crystal, space group, system, method, cell volume per atom [Å3/atom], experiment
Nb5Pd, #65, -, DFT (PBEsol), 16.9, -
VPd3, Pm-3m, +0.5% biaxial strain in the (001) plane, r2SCAN-L, 14.9, unstrained VPd3 (I4/mmm): volume 14.34 Å³/atom (diffraction)
Zr4MoN5, R-3m, -, r2SCAN meta-GGA, 11.7, -
C2ZnN2S2, #12, external pressure of 0.5 GPa, DFT-LDA, 15.1, -
TiVN2, R-3m, -2.4% uniaxial strain along [11-20], PET-OMAD-S (machine-learned potential), 8.8, -
Ti2Sn3S5Se5, Cm, +3% biaxial strain in the (001) plane, PET-OMat-S+D3(BJ) (machine-learned potential), 22.9, -
Ti2MoGe6, C222, -1% biaxial strain in the (001) plane, HSE06 hybrid DFT, 15.0, -
Pt5Au3, #166, -, EAM (force field), 15.7, -
2H-Ge, -, -, PET-MAD-S 1.6 (machine-learned potential), 23.0, "Ge (Fd-3m): volume 22.64 Å³/atom (298 K, diffraction)"
C22H18B2, #14, external pressure of 4 GPa, rVV10, 7.7, "C22H18B2 (P21/c) at ambient pressure: volume 9.31 Å³/atom (108 K, diffraction)"
Ti2Pd2GaSb, Fdd2, -, PET-OMat-S (machine-learned potential), 18.9, -
IrSbSe, #14, -, r2SCAN meta-GGA, 20.9, -
ordered Sr2.5Ca0.5Cd2, #123, under biaxial strain of +2% in the (001) plane, DFT (PBEsol), 35.1, -
ordered Cd0.75Mg0.25S0.75Te0.25, #38, -, DFT (PBEsol), 21.2, -
Pb7STe6, #166, external pressure of 4 GPa, MACE-MPA-0 (machine-learned potential), 31.4, -
C3H6N8, #2, external pressure of 1 GPa, PET-OMat-S+D3(BJ) (machine-learned potential), 8.2, "C3H6N8 (P-1) at ambient pressure: volume 8.57 Å³/atom (150 K, diffraction)"